First-principles data

Within HSE06, VW2 (space group I4/mmm) is found to have a calculated band gap E_g of 0.00 eV.
V2MoCr (space group Fm-3m) (+1.5% uniaxial strain along [110]) was studied in BLYP, where its density of states N(E) averaged over approximately E_F ± 0.2 eV equals 0.855 states/eV per atom, its average electron speed at the Fermi level equals 5.106 10⁵ m/s, its energy difference ΔE with respect to the unstrained lattice equals 1.143 meV per atom and its longitudinal stress in uniaxial tension (+) or compression (−) equals 1.619 GPa.
Within r²SCAN+D3(BJ), Cd2InLiS2Se2 (space group Fmm2) (remark: doubtful: it includes the strain energy of another functional's geometry) is found to have an E_form of -0.95 eV per atom.
Within PBEsol+D3, Ba2F2MgTe2 (space group P-4m2) is found to have an E_form of -2.55 eV per atom.
barium strontium silicide (BaSrSi) (space group F-43m) was studied in HSE06, where its calculated lowest direct bandgap equals 0.593 eV.
Within r2SCAN, Ag2AlBSe4 (space group I-4) is found to have a single-crystal elastic constant C33 of 80.47 GPa, a single-crystal elastic constant C44 of 15.59 GPa, a Poisson's ratio (Hill) of 0.381, a polycrystalline longitudinal sound velocity of 4.136 km s⁻¹, a transverse sound velocity v_t of the polycrystalline aggregate of 1.814 km s⁻¹ and a Debye temperature from elastic constants of 218.3 K.
Within r2SCAN, BrH4IK6 (space group C2/m) is found to have a static dielectric constant κ of 7.2.
Within MACE-MPA-0 (machine-learned potential), C54 titanium disilicide (+1.2% uniaxial deformation along [100]) is found to have a volume of 14.1 Å³ per atom. In experiments on unstrained TiSi2 (Fddd), the volume is 14.14 Å³/atom (diffraction).
Ni2AuCu3 intermetallic (space group P4/mmm) was studied in r2SCAN, where its E_form equals 0.06 eV per atom.
Within r2SCAN, silver indium iodide (AgInI4) (space group I-4) (P = 3 GPa) (remark: without LO-TO splitting) is found to have a highest optical phonon frequency at Γ of 188 1/cm.
ordered Ba0.5Sr0.5Cu2 (space group P6/mmm) was studied in HSE12, where its density of states N(E) averaged over approximately E_F ± 0.2 eV equals 0.301 states/eV per atom.
ordered CdSe0.2Te0.8 (space group R3m) was studied in PBEsol, where its hole effective mass m_h* harmonically averaged over directions equals 0.124 m₀, its Hill-averaged shear modulus G_H equals 14.28 GPa, its Hill-averaged Young's modulus equals 38.54 GPa, its single-crystal elastic constant C11 equals 65.80 GPa and its single-crystal elastic constant C12 equals 33.01 GPa.